Computed values

compound & symmetry & system & method & remark & result & experiment \\
\hline
PdIr$_{7}$Si$_{4}$ & I$\bar{4}$2m & - & PBEsol+DMFT & - & largest long-lived d-shell local moment in the paramagnetic state 0.024 μ_B; largest instantaneous d-shell moment m$_{inst}$ 0.787 μ_B; quasiparticle mass enhancement 1.002 & - \\
Cd2HgAsI3 & Pm & - & PET-OMAD-S (machine-learned potential) & - & volume 37.3 Å^3/atom & - \\
Ca$_{4}$LaB$_{3}$O$_{10}$ & Cm & at 10 GPa & evGW0@r2SCAN & - & calculated smallest direct gap 7.389 eV & - \\
PtAs & P$\bar{3}$m1 & - & rMS-RPBEl & - & heat of formation -0.39 eV/atom & - \\
elpasolite Cs$_{2}$NaYBr$_{6}$ & - & - & PET-OMat-S (machine-learned potential) & - & volume 38.0 Å^3/atom & volume 36.12 Å³/atom (diffraction) \\
ordered In$_{0.5}$Ga$_{0.5}$As$_{0.25}$Sb$_{0.75}$ & Pmm2 & biaxially strained by -1% in the (100) plane & rev-vdW-DF2 & - & volume 31.2 Å^3/atom & - \\
VRhSn & F-43m & on the lattice of TaRhSn & DFT (PBEsol) & without LO-TO splitting & maximum zone-center phonon frequency (no LO-TO splitting) 199 cm^-1 & - \\
YVO4 & I41/amd & - & DD-r2SCANH & - & calculated band gap 5.34 eV & band gap 3.7 eV (host lattice of activated phosphor) \\